Calculated properties

ZrTiO4 (I-4m2), (100) surface, 7.8 Å film
functional: PBE
electron affinity χ: 3.87 eV

rutile (TiO2), (100) surface plane, 9.2-Å-thick slab
functional: r2SCAN
electron affinity χ: 5.31 eV
lab value: TiO2 (rutile, P42/mnm): electron affinity = 3.9 eV (approximate)

LiAlO2 (P41212), (001) surface, 9.4 Å film
functional: revTPSS
electron affinity χ: 2.31 eV

InBP2 (11-20) surface (R3m), 3.6-Å-thick slab
functional: r2SCAN+rVV10
electron affinity χ: 4.12 eV

hexagonal diamond (C), (10-11) surface plane, 8.7 Å film with H-terminated surfaces
functional: r2SCAN
electron affinity χ: 0.43 eV

ScInN2 (P3m1), (11-20) surface, 3.6 Å film
functional: r2SCAN+D3(BJ)-ATM
electron affinity χ: 2.79 eV

AlGa2PAs2 (100) surface (I-4m2), 4.0-Å-thick slab
functional: PBE+D3
electron affinity χ: 3.72 eV

ordered Hg0.5Zn0.5O (11-20) surface (P3m1), 6.7-Å-thick slab
functional: PBEsol
electron affinity χ: 4.98 eV

AlGaInN3 (001) surface (P2_1), 9.8-Å-thick slab
functional: PBE+D3
electron affinity χ: 4.29 eV

WZ InAs (11-20) surface, 4.3-Å-thick slab
functional: PBE
electron affinity χ: 3.37 eV
lab value: InAs (cubic, F-43m): electron affinity = 4.9 eV

monoclinic KO3Cl (010) surface, 14.0-Å-thick slab
functional: PBEsol
electron affinity χ: 1.59 eV

HgTe, (110) film, about 14 Å thick, with S for the outermost Te
functional: PBE
electron affinity χ: 5.20 eV

KMgSb (P4/nmm), (100) surface, 19.4 Å film
functional: vdW-DF-cx
electron affinity χ: 2.25 eV

ZnLiP, film with its surfaces parallel to the (110) planes, approximately 14 Å thick, with In on the outermost Li sites
functional: HSE06@PBE
electron affinity χ: 2.86 eV

ordered Mg0.5Cd0.5S0.5Se0.5 (11-20) surface (P3m1), 4.2-Å-thick slab
functional: r2SCAN
electron affinity χ: 3.36 eV

ZnSiN2 (R3m), (11-20) surface, 4.6 Å film
functional: vdW-DF-cx
electron affinity χ: 4.46 eV

4H-SiC (10-10) surface, 8.0 Å film with H-terminated surfaces
functional: HSE06
electron affinity χ: 1.89 eV

In4AlP3Sb2 (Cm), (010) surface, 4.3 Å film
functional: PBEsol
electron affinity χ: 3.81 eV

ordered Sn0.6Ge0.4S1.4Se0.6, nanosheet
functional: PBEsol
remark: doubtful
electron affinity χ: 5.52 eV

GaP (110) surface, 7.8-Å-thick slab
functional: PBE
electron affinity χ: 4.08 eV
lab value: electron affinity = 3.74 eV ((110) face, photoemission ionisation energy less the band gap)

MgCl2 (Pmma), nanosheet, 3L
functional: rev-vdW-DF2
electron affinity χ: 3.41 eV

Si2N2O, (110) film, about 9 Å thick, with Sb for the outermost N
functional: PBE
electron affinity χ: 4.26 eV

ZrHfSe4 (I-4m2), (100) surface, 5.3 Å film
functional: PBEsol
electron affinity χ: 5.07 eV

ordered W0.5Mo0.5N (11-20) surface (P3m1), 5.9-Å-thick slab
functional: PBE
electron affinity χ: 4.07 eV

CsCdBr3 (P63/mmc), (10-10) surface, 19.8 Å film
functional: PBEsol
electron affinity χ: 2.77 eV

Ga3P2As (I-4m2), (100) surface, 5.8 Å film
functional: HSE06@PBE
electron affinity χ: 4.74 eV

MgZnSe2 (R3m), (11-20) surface, 4.1 Å film
functional: HSE06@PBE
electron affinity χ: 3.16 eV

Sc6Se3Te4S2, nanosheet
functional: PBEsol
remark: doubtful
electron affinity χ: 4.81 eV

As2Se3 (P21/c), sheet, 2 layers
functional: PBE+D3(BJ)
electron affinity χ: 3.98 eV

MoSSe (Imm2), nanosheet, thickness 1 layer
functional: vdW-DF2
electron affinity χ: 4.21 eV

galena (PbS), (001) surface plane, 17.5-Å-thick slab
functional: LDA
electron affinity χ: 3.78 eV
lab value: PbS (Fm-3m): electron affinity = 4.6 eV (300 K)

TiSiC2 (11-20) surface (P3m1), 9.7-Å-thick slab
functional: HSE03
electron affinity χ: 2.97 eV